Calculated properties

We ran PET-OMat-S (machine-learned potential) on OsPdAs (space group F-43m) and found that its atomic volume is 16.3 Å^3/atom.
As measured, unstrained CoFe (Pm-3m) has a volume of 11.66 Å³/atom (diffraction). When B2 CoFe (space group Pm-3m, #221) (biaxially strained by +2.4% in the (110) plane) is calculated with DFT-r2SCAN, the atomic volume is 11.8 Å^3/atom.
When LiBeP (P4/nmm) is measured, the volume is 13.15 Å³/atom (diffraction). We ran DFT (LDA) on LiBeP (space group R-3m, #166) and found that its atomic volume is 12.8 Å^3/atom.
When Ag2HgPbTe4 (space group I-42m, #121) is calculated with DFT-PBEsol, the atomic volume is 33.7 Å^3/atom.
When Mg2NH (space group R-3m, #166) is calculated with DFT-PBEsol, the atomic volume is 11.0 Å^3/atom.
When BeC2 (space group P4_2/mnm, #136) is calculated with BEEF-vdW, the atomic volume is 10.1 Å^3/atom.
We ran DFT-PBEsol on Zr2BS (space group P63/mmc) and found that its atomic volume is 16.0 Å^3/atom.
We ran DFT-PBEsol on K2ClBr (space group R-3m, #166) and found that its atomic volume is 32.8 Å^3/atom.
Experimentally, AgCNS (C2/c) has a volume of 18.00 Å³/atom (293 K, diffraction). We ran PET-MAD-S 1.6+D3(BJ) (machine-learned potential) on AgCNS (space group C2/c) and found that its atomic volume is 17.6 Å^3/atom.
When SrLaPt2Sb2 (space group P-3m1) is calculated with DFT-HSE06, the atomic volume is 26.3 Å^3/atom.
When LaYInAl (space group Imm2, #44) is calculated with DFT-PBEsol, the atomic volume is 26.1 Å^3/atom.
We ran SevenNet-0 (machine-learned potential) on SrAgGe3 (space group I4mm, #107) and found that its atomic volume is 22.9 Å^3/atom.
We ran DFT-r2SCAN on MgNa2SnS4 (space group I-4, #82) and found that its atomic volume is 25.6 Å^3/atom.
We ran r2SCAN+D3(BJ) on Ca3MgCu2 (space group P4/mmm, #123) (biaxially strained by -1% in the (100) plane) and found that its atomic volume is 24.0 Å^3/atom.
When CaAu2P (space group Cm) is calculated with DFT (LDA), the atomic volume is 20.8 Å^3/atom.
In experiments on Sn (I41/amd), the volume is 27.06 Å³/atom (298 K, diffraction). We ran optB88-vdW on β-Sn (space group I4_1/amd, #141) and found that its atomic volume is 28.5 Å^3/atom.